Computed values

Compound; Space group; Theory; Result; experimental value
Fe1 Ge1 O1 Se1; P2_12_12_1; HSE06; theoretical Eg (direct) 1.75 eV; -
Co1 Li1 Se3 Ti1; P2_1/m; HSE06; theoretical Eg (direct) 0.85 eV; -
Cl2 F4 Rb2 Tc1; C2/m; HSE06; theoretical Eg (direct) 3.91 eV; -
Ba2 Cr1 Pa1 S6; P2_1/c; HSE06; "theoretical Eg (direct) 2.25 eV; theoretical band gap in the presence of spin-orbit coupling 2.12 eV"; -
Ga1 O12 P4 Rb1; C2/m; HSE06; "theoretical Eg (direct) 6.87 eV; theoretical band gap in the presence of spin-orbit coupling 6.87 eV"; -
CuGaCr4Se8; F-43m; HSE06; theoretical Eg (direct) 0.45 eV; -
Na2BiInTe4; P2/m; r2SCAN+rVV10; "theoretical Eg (direct) 0.70 eV; theoretical band gap in the presence of spin-orbit coupling 0.27 eV"; -
C14H18O3; P21; HSE06; "theoretical Eg (direct) 4.37 eV; theoretical band gap in the presence of spin-orbit coupling 4.37 eV"; -
As2 K2 S6 Zr1; P-3; HSE06; "theoretical Eg (direct) 2.68 eV; theoretical band gap in the presence of spin-orbit coupling 2.57 eV"; -
Co1 Fe1 La2 O8 Sr2; Pm; HSE06; theoretical Eg (direct) 1.74 eV; -
F1 In1 O5 Se2; C222_1; r2SCAN; theoretical Eg (direct) 4.00 eV; -
Br6 Cr1 Cs2 Na1; P-3m1; HSE06; theoretical Eg (direct) 3.19 eV; -
Ga1 In1 S3; C2/m; r2SCAN+rVV10; theoretical Eg (direct) 1.73 eV; Ga1 In1 S3 (P61): band gap = 2.73 eV (imaging spectroscopic ellipsometry)
Cu1 Nb1 S3; Pnma; r2SCAN; theoretical Eg (direct) 0.54 eV; -
RbYMo2O8; P-3m1; HSE06; "theoretical Eg (direct) 5.57 eV; theoretical band gap in the presence of spin-orbit coupling 5.53 eV"; -
Fe3 Mg1 Ni2 O24 P6 Sb1; P1; HSE06; "theoretical Eg (direct) 1.67 eV; theoretical band gap in the presence of spin-orbit coupling 1.66 eV"; -